DFT results

r²SCAN+rVV10 run on triclinic barium vanadium nitride Ba2VN3 (space group P-1, no. 2) finished: volume = 18.4 Å^3/atom
r2SCAN run on AgBiS2 (space group P4/nmm) finished: volume = 24.7 Å^3/atom [lab value: AgBiS2 (P-3m1): volume 22.79 Å³/atom (diffraction)]
r2SCAN run on rhombohedral lanthanum aluminum sulfide LaAl3S6 (space group R3, no. 146) finished: volume = 22.4 Å^3/atom
rev-vdW-DF2 run on orthorhombic mercury oxide HgO (space group Cmcm, no. 63) finished: volume = 17.9 Å^3/atom [lab value: HgO (Imm2): volume 16.13 Å³/atom (diffraction)]
r²SCAN+rVV10 run on trigonal sodium aluminum fluoride Na3AlF6 (space group P-31m, no. 162), spin polarization neglected finished: volume = 14.9 Å^3/atom [lab value: Na3AlF6 (P21/c): volume 11.75 Å³/atom (diffraction)]
r²SCAN+rVV10 run on monoclinic potassium chromium tin selenide KCrSnSe4 (space group Pm, no. 6) finished: volume = 27.6 Å^3/atom
r²SCAN+rVV10 run on triclinic LiUO2(BO3) (space group P1, no. 1) finished: volume = 11.8 Å^3/atom [lab value: LiUO2(BO3) (P21/c): volume 12.58 Å³/atom (diffraction)]
PBEsol run on cubic SrHg2Cd intermetallic (space group Fm-3m, no. 225) finished: volume = 24.9 Å^3/atom